1. tetragonal In in No. 139, at 1 GPa: PET-OMAD-S (machine-learned potential) (remark: doubtful: it relaxed to a cell whose proportions differ from the given one's by over 8%) average volume per atom 25 Å³ per atom; vs measured: In (I4/mmm) at ambient pressure: volume = 26.14 Å³/atom (diffraction)
2. cubic ZrTa$_{3}$C$_{4}$ in No. 221: PBE average volume per atom 12 Å³ per atom
3. antifluorite Li$_{2}$Te in No. 225: PBE+D3 (remark: doubtful) average volume per atom 17 Å³ per atom; vs measured: volume = 22.93 Å³/atom (diffraction)
4. AlB2-type ZrB$_{2}$ in No. 191, -0.5% biaxial strain in the (10-10) plane: r2SCAN average volume per atom 10 Å³ per atom; vs measured: unstrained ZrB2 (P6/mmm): volume = 10.18 Å³/atom (diffraction)
5. LuAuGe in P63mc, +4.5% biaxial strain in the (0001) plane: LDA average volume per atom 20 Å³ per atom; vs measured: unstrained LuAuGe (P63mc): volume = 19.68 Å³/atom (diffraction)
6. W, +2% biaxial strain in the (111) plane: EAM (force field) average volume per atom 16 Å³ per atom; vs measured: unstrained W (Im-3m): volume = 15.85 Å³/atom (298 K, diffraction)
7. hexagonal NbTiN$_{2}$ in No. 187: LDA average volume per atom 10 Å³ per atom
8. tetragonal SrZnAsF in No. 129: PBEsol average volume per atom 19 Å³ per atom
9. orthorhombic TaW$_{2}$ in No. 69: LDA average volume per atom 16 Å³ per atom
10. cubic perovskite CsHgF3 in Pm-3m, at 2.5 GPa: r2SCAN average volume per atom 19 Å³ per atom; vs measured: CsHgF3 (Pm-3m) at ambient pressure: volume = 19.09 Å³/atom (diffraction)
11. C in Fd-3m, -2% biaxial strain in the (001) plane: AIREBO (force field) average volume per atom 5 Å³ per atom; vs measured: unstrained C (Fd-3m): volume = 5.67 Å³/atom (313 K, diffraction)
12. LuInO3 in R-3c: r2SCAN average volume per atom 14 Å³ per atom
13. AgMo in P4/nmm: LDA average volume per atom 16 Å³ per atom
14. Zr2NbB6 in R-3m: PBE average volume per atom 10 Å³ per atom
15. hcp Cd: PBE (remark: doubtful: the k-mesh, or the interpolation on it, may be too coarse) average volume per atom 23 Å³ per atom; vs measured: volume = 21.59 Å³/atom (diffraction)
16. hexagonal YGa$_{2}$ in No. 191: PBE average volume per atom 21 Å³ per atom; vs measured: volume = 21.05 Å³/atom (diffraction)
17. tetragonal LiGaO$_{2}$ in No. 141: PBEsol average volume per atom 9 Å³ per atom; vs measured: LiGaO2 (Pna21): volume = 10.75 Å³/atom (diffraction)
18. AlB2-type YB2 in P6/mmm: PET-OMAD-S (machine-learned potential) average volume per atom 12 Å³ per atom; vs measured: volume = 12.12 Å³/atom (diffraction)
19. trigonal SiSe$_{2}$ in No. 154: PBEsol average volume per atom 25 Å³ per atom; vs measured: SiSe2 (Ibam): volume = 28.25 Å³/atom (diffraction)
20. trigonal YScInN$_{3}$ in No. 156: PET-OMat-S+D3(BJ) (machine-learned potential) average volume per atom 13 Å³ per atom
21. rhombohedral InAlO$_{3}$ in No. 160: PBEsol average volume per atom 11 Å³ per atom
22. niningerite (MgS): PBE average volume per atom 18 Å³ per atom; vs measured: volume = 17.61 Å³/atom (diffraction)
23. rutile SnO$_{2}$ in No. 136, -1.5% biaxial strain in the (001) plane: PET-OMAD-S (machine-learned potential) average volume per atom 12 Å³ per atom; vs measured: unstrained SnO2 (P42/mnm): volume = 11.92 Å³/atom (diffraction)
24. ZnO, at 4 GPa: PET-MAD-S 1.6 (machine-learned potential) average volume per atom 12 Å³ per atom; vs measured: ZnO (P63mc) at ambient pressure: volume = 11.90 Å³/atom (293 K, diffraction)
25. C15 TaV2 in Fd-3m: PBE average volume per atom 15 Å³ per atom; vs measured: volume = 15.29 Å³/atom (diffraction)
26. zinc-blende CdS in F-43m: r2SCAN+D3(BJ) average volume per atom 25 Å³ per atom; vs measured: volume = 24.81 Å³/atom (diffraction)
27. hexagonal LiIO$_{3}$: PBE average volume per atom 14 Å³ per atom; vs measured: volume = 13.44 Å³/atom (diffraction)
28. GaN, -2.25% biaxial strain in the (0001) plane: Tersoff (force field) average volume per atom 11 Å³ per atom; vs measured: unstrained GaN (P63mc): volume = 11.52 Å³/atom (diffraction)
29. rhombohedral ordered Zr$_{0.5}$Ti$_{0.5}$N in No. 160: LDA average volume per atom 13 Å³ per atom
30. tetragonal Y$_{2}$AsPO$_{8}$ in No. 119: rSCAN average volume per atom 13 Å³ per atom
31. tetragonal NbZrTi$_{2}$N$_{4}$ in No. 123: PET-OMat-S (machine-learned potential) average volume per atom 11 Å³ per atom
32. cubic ordered Sr$_{0.25}$Ca$_{0.75}$O in No. 221: LDA average volume per atom 14 Å³ per atom